Computed values

[WC] TiMo₂ReS₈ in P3m1, (0001) in-plane biaxial strain of +3%, no out-of-plane cell relaxation: net magnetization = 0.0 Bohr magnetons per atom
[PET-MAD-S 1.6 (machine-learned potential)] LuAgSSe in I41md: VRH shear modulus G = 29.04 GPa, E_Hill = 77.24 GPa, c11 = 158.4 GPa, c12 = 47.27 GPa, c13 = 48.89 GPa, c33 = 93.56 GPa
[DFT (r2SCAN)] Y₄Bi₃Sb in Pm-3m, +4.5% [110]/[001] shear strain (remark: without LO-TO splitting): ω_max(Γ) = 152 cm⁻¹
[MACE-MPA-0 (machine-learned potential)] SnGeC14 in P-4m2, +1% biaxial strain in the (001) plane, other dimensions held: strain energy per atom = 2.747 meV per atom, mean in-plane stress (negative in compression) = 5.827 GPa
[DFT-PBEsol] ordered In₀.₈₇₅Al₀.₁₂₅As in Pmm2: formation enthalpy = -0.2 eV per atom
[DFT-PBE] ordered Mg₀.₅Zn₀.₅O in Cm: calculated direct band gap = 1.785 eV; vs expt.: Mg0.5Zn0.5O (alloy, P63mc): band gap = 4.5 eV (film)
[DFT (r2SCAN)] ordered PbZr₀.₅Ti₀.₅O₃ in Pmm2 (remark: doubtful): electron effective mass m* = 1.16 m0
[DFT-PBEsol] CuCdO₂ in P4/nmm: mean atomic volume = 14 Å^3/atom
[DFT-PBEsol] TaNbC2 in P-6, +2.4% biaxial strain in the (0001) plane (remark: doubtful: the cell isn't fully relaxed): calculated energy gap = 0.0 eV
[LDA+U] cubic CsLiMoO₄: mean atomic volume = 20 Å^3/atom
[DFT (LDA)] GeSc₄Te₇ in P-3m1: electron effective mass m* = 0.60 m0
[DFT-PBE] InP: Poisson's ratio (Voigt–Reuss–Hill average) = 0.277, empirical-model Hv = 4.725 GPa, speed of sound (longitudinal, polycrystalline) = 4.705 km s⁻¹, transverse acoustic velocity v_T in polycrystalline form = 2.612 km s⁻¹, θ_D from the mean sound velocity = 290.9 K; vs expt.: Poisson's ratio = 0.369 (zincblende, 300 K, stress and strain within {111} plane; derived from measured elastic constants, ultrasonic wave velocity), microindentation hardness = 4.1 GPa, longitudinal speed of sound = 5.13 km/s, transverse speed of sound = 3.103 km/s (zincblende, 300 K, one of two shear modes), Debye temperature = 422 K (300 K, calorimetric)
[DFT-PBE] KNaBr₃ in R-3c: electronic density of states near the Fermi level (within about 0.2 eV) = 1.262 states/eV per atom
[DFT-PBE] Fe₂Co₂Pd₃ in I4mm: D_calc = 9.833 g/cm³, mean nearest-neighbour (NN) spacing = 2.558 angstrom, lattice constant a = 2.731 angstrom, unit-cell parameter c = 24.85 angstrom, mean Pd-site bond distance (CN = 12) = 2.725 angstrom
[DFT-PBEsol] ordered PtPdGe₀.₅Si₁.₅ in Pm, under uniaxial strain of -1.5% in the [010] direction: electronic density of states near the Fermi level (within about 0.2 eV) = 0.282 states/eV per atom, strain energy per atom = 0.943 meV per atom, uniaxial normal stress (compression negative) = -1.272 GPa
[DFT-PBE] TaNi2 in I4/mmm: mean atomic volume = 13 Å^3/atom; vs expt.: volume = 13.23 Å³/atom (diffraction)
[DFT-PBE] Cd₂AgAl in F-43m: mean atomic volume = 20 Å^3/atom
[DFT-PBEsol] ScGaAl2N4 in Pm: mean Sc-site bond distance (CN = 4) = 2.054 angstrom
[PET-OMat-S (machine-learned potential)] ReTe2, sheet (remark: without LO-TO splitting): ω_max(Γ) = 222 cm⁻¹
[DFT (r2SCAN)] NbW in Cmmm, in the unit cell of VW (remark: without LO-TO splitting): ω_max(Γ) = 311 cm⁻¹
[optB88-vdW] In2NbSbO8 in Cm (remark: doubtful: it includes the strain energy of another functional's geometry): formation enthalpy = -2.0 eV per atom
[hybrid DFT (HSE06)] WSTe in P-6m2, in the unit cell of ReSTe (remark: doubtful: the step to a band edge, which was taken from another method's bands, may not hold here): calculated energy gap = 0.3 eV
[hybrid DFT (HSE06)] LiScS₂ in R-3m: calculated direct band gap = 3.644 eV
[vdW-DF-C09] CdCl2-type CoCl₂: maximum atom-resolved spin moment = 2.464 Bohr magnetons; vs expt.: ordered moment = 3.1 μB (rhombohedral, for Co, neutron diffraction)
[vdW-DF-cx] Mg₂PBr in R3m: formation enthalpy = -0.8 eV per atom
[PBE+D3(BJ)] PdNb₂S₃Se₃ in Cm, [010] axis strained by +1.6%, remaining dimensions unchanged: mean nearest-neighbour (NN) spacing = 2.462 angstrom, shortest Se–neighbor distance in the first coordination shell = 2.451 angstrom, distance from selenium to the furthest atom in its first coordination sphere = 2.734 angstrom
[SevenNet-0 (machine-learned potential)] CoNiSi in P3m1: formation enthalpy = -0.5 eV per atom
[GFN1-xTB (tight binding)] GaB₇N₈ in Imm2, at 1 GPa: electron effective mass m* = 0.82 m0
[DFT (LDA)] InF₃ in Pm-3m, -3% biaxial strain parallel to (110): mean atomic volume = 17 Å^3/atom; vs expt.: unstrained InF3 (R-3c): volume = 15.19 Å³/atom (diffraction)
[SevenNet-0 (machine-learned potential)] B-Ta₂O₅: mean atomic volume = 12 Å^3/atom; vs expt.: Ta2O5 (Pmmm): volume = 12.73 Å³/atom (diffraction)
[PET-OMat-S (machine-learned potential)] Y3Sc2Al2N7 in R3m, -1.5% biaxial strain in the (0001) plane, other dimensions held: strain energy per atom = 7.818 meV per atom, mean in-plane stress (negative in compression) = -7.209 GPa
[PET-MAD-S 1.6 (machine-learned potential)] Sc₂Ru₃Cu₃C₂ in P4mm: mean atomic volume = 13 Å^3/atom